DFT results

Within r2SCAN+rVV10, cesium calcium bismuth oxide (CsCaBiO3) (No. 11) is found to have a cell volume per atom of 22.0 A^3/atom.
A disordered solid solution of TaNbGaC (No. 194) was studied in r2SCAN, where its cell volume per atom equals 14.3 A^3/atom.
ordered MoSe1.5S0.5 (No. 187) was studied in r2SCAN+rVV10, where its cell volume per atom equals 20.0 A^3/atom.
Within r2SCAN, La2SiO4Se (No. 57) is found to have a cell volume per atom of 16.2 A^3/atom.
titanium palladium antimonide (Ti6PdSb) (No. 200) was studied in r2SCAN, where its cell volume per atom equals 16.8 A^3/atom.
A disordered solid solution of Ni0.5Mg1.5GeO4 (No. 227) was studied in r2SCAN+U, where its cell volume per atom equals 10.0 A^3/atom.
Within r2SCAN, a disordered solid solution of V0.25Cr0.75B2 (No. 191) is found to have a cell volume per atom of 7.8 A^3/atom.
Within r2SCAN+rVV10, barium strontium iridium germanide (BaSrIrGe) (No. 160) is found to have a cell volume per atom of 34.5 A^3/atom.
haidingerite (CaHAsO4·H2O) was studied in r2SCAN+rVV10, where its cell volume per atom equals 10.7 A^3/atom. Experiment gives it a volume of 11.07 Å³/atom (diffraction).
Within r2SCAN, a random alloy of Ag0.75Cu1.25CdGeS4 (Pmn21) is found to have a cell volume per atom of 20.9 A^3/atom.
SiSeS (No. 14) was studied in r2SCAN+rVV10, where its cell volume per atom equals 25.0 A^3/atom.
A disordered solid solution of CdGe0.25Si0.75As2 (No. 122) was studied in r2SCAN+rVV10, where its cell volume per atom equals 24.0 A^3/atom.
Within r2SCAN, a disordered solid solution of CaSn0.5Rh0.5O3 (No. 62) is found to have a cell volume per atom of 11.8 A^3/atom.
Within r2SCAN, Hf8C4N (No. 166) is found to have a cell volume per atom of 15.0 A^3/atom.
Within r2SCAN, copper sulfide (CuS2) (No. 58) is found to have a cell volume per atom of 16.4 A^3/atom. As measured, CuS2 (P21) has a volume of 15.46 Å³/atom (293 K, diffraction).
AlS (C2/m) was studied in r2SCAN+rVV10, where its cell volume per atom equals 22.9 A^3/atom.